Computed values

Compound & Symmetry & System & Functional & Remark & Result & experiment \\
\hline
Fr4Na4Te3Se & No. 107 & - & r²SCAN & - & volume per atom 40 Å³ per atom & - \\
hexagonal La2O3 & P-3m1 & - & sX-LDA & - & calculated band gap Eg 5.0 eV & band gap = 6.0 eV (approximate) \\
Ga4SiGe3O14 & No. 166 & in the unit cell of In4SiGe3O14 & HSE06 & - & calculated band gap Eg 1.8 eV & - \\
Al2AsSb & No. 115 & uniaxially strained by -0.5% along [110] & MS2 & - & calculated minimum direct band gap 1.117 eV & - \\
PdTeO4 & C2/c & - & r²SCAN & - & calculated band gap Eg 1.3 eV & - \\
alpha-quartz SiO2 & - & uniaxially strained by +1.5% along [0001] & LDA & - & strain energy Es 0.564 meV per atom; applied uniaxial stress (σ > 0 for tension) 1.478 GPa & - \\
Ba2HfS2Se2 & No. 139 & - & r²SCAN & - & enthalpy of formation -2.2 eV per atom & - \\
SrAg4Sb2 & No. 166 & uniaxially strained by +3% along [11-20] & PET-OMat-S (machine-learned potential) & - & volume per atom 24 Å³ per atom & unstrained SrAg4Sb2 (R-3m): volume = 23.19 Å³/atom (295 K, diffraction) \\
Pb3CdTe3S & No. 47 & - & SevenNet-l3i5 (machine-learned potential) & - & enthalpy of formation -0.4 eV per atom & - \\
Ga4PAs2Sb & I-4 & -3% uniaxial strain along [110] & LC-ωPBE & - & softest optical mode frequency at q = 0 (negative if unstable) 88.86 cm^-1 & - \\
Ca2MgCo2 & No. 71 & - & HSE06 & doubtful: the run may have ended in a false, metastable or unconverged electronic or spin state; without LO-TO splitting & maximum zone-center phonon frequency (no LO-TO splitting) 241 cm^-1 & - \\
BeTe & F-43m & - & PBEsol+U & - & average high-frequency dielectric constant 7.496; polarization-averaged long-wavelength refractive index 2.738; optical birefringence (extraordinary minus ordinary) 0.000 & electronic permittivity = 7 (zinc blende, 298 K, infrared reflection), refractive index = 2.65 (at 589 nm) \\
InAl7N5AsP2 & No. 6 & uniaxially strained by +2% along [010] & HSE06 & - & calculated band gap Eg 0.6 eV & - \\
Ga3Al4P7 & No. 119 & - & LC-ωPBE & - & calculated minimum direct band gap 6.667 eV & - \\
In2AlP2As & No. 156 & - & PET-OMat-S (machine-learned potential) & - & softest optical mode frequency at q = 0 (negative if unstable) 48.83 cm^-1 & - \\
In2BP3 & No. 119 & uniaxially strained by -1.5% along [001] & r²SCAN & - & strain energy Es 1.703 meV per atom; applied uniaxial stress (σ > 0 for tension) -1.720 GPa & - \\
Y2LaGaN & No. 123 & - & PET-MAD-S 1.6 (machine-learned potential) & - & softest optical mode frequency at q = 0 (negative if unstable) 57.95 cm^-1 & - \\
Nb3AuN & Pm-3m & - & PBEsol & - & direction-averaged Drude plasma frequency 4.700 eV; mean ρ0 × λ over crystal directions 8.419 10⁻¹⁶ Ω m²; Poisson's ratio from the Hill-averaged bulk and shear moduli 0.320; longitudinal acoustic velocity (polycrystalline average) 5.819 km s⁻¹; transverse sound velocity vt of the polycrystalline aggregate 2.995 km s⁻¹; Debye temperature ΘD from the average sound velocity 405.4 K & - \\
La2InGa & No. 225 & - & SevenNet-0 (machine-learned potential) & without LO-TO splitting & maximum zone-center phonon frequency (no LO-TO splitting) 70 cm^-1 & - \\
LiZrPtIn & No. 216 & +2% biaxial strain parallel to (001) & DD-PBE0 & - & calculated band gap Eg 1.2 eV & - \\
ScInTe3 & No. 36 & - & rVV10 & - & volume per atom 34 Å³ per atom & - \\
CsRbNa2Se2 & No. 99 & - & r2SCAN+D3(BJ) & - & harmonic mean of the directional hole effective masses 1.153 m_0 & - \\
MgZn4Te5 & No. 119 & - & r²SCAN & - & harmonic mean of the directional hole effective masses 0.277 m_0 & - \\
LiMgAgTe2 & No. 119 & - & PBEsol & - & softest optical mode frequency at q = 0 (negative if unstable) -125.2 cm^-1 & - \\
SrCaSn2O6 & No. 44 & - & MACE-MPA-0 (machine-learned potential) & - & softest optical mode frequency at q = 0 (negative if unstable) -29.44 cm^-1 & - \\
PdIn & No. 191 & - & PBEsol+DMFT & - & maximum long-time d-shell magnetic moment in the paramagnetic phase 0.024 μ_B; maximum instantaneous local moment of a d shell 0.697 μ_B; quasiparticle mass renormalization 1.016 & - \\
CdHgSeTe & No. 160 & +2% biaxial strain parallel to (0001) & SevenNet-l3i5+D3(BJ) (machine-learned potential) & - & softest optical mode frequency at q = 0 (negative if unstable) 18.59 cm^-1 & - \\
Mg2CdZnO4 & Cm & +0.5% biaxial strain in the (001) plane & PBEsol & without LO-TO splitting & maximum zone-center phonon frequency (no LO-TO splitting) 552 cm^-1 & - \\
Mo3P & No. 223 & in the unit cell of V3P & r²SCAN & - & mean NN distance 2.368 Å; Mo-site bond length averaged over the 14 nearest neighbours 2.673 Å & - \\
BaHfAs2O8 & C2/m & at 8 GPa & r²SCAN & doubtful: two programs disagree under PBEsol & min. O–1NN distance 1.650 Å & - \\
KCa2InCl6 & No. 146 & - & r²SCAN & without LO-TO splitting & maximum zone-center phonon frequency (no LO-TO splitting) 257 cm^-1 & - \\
Cs2H2S & No. 15 & - & PET-MAD-S 1.6 (machine-learned potential) & - & enthalpy of formation -0.7 eV per atom & - \\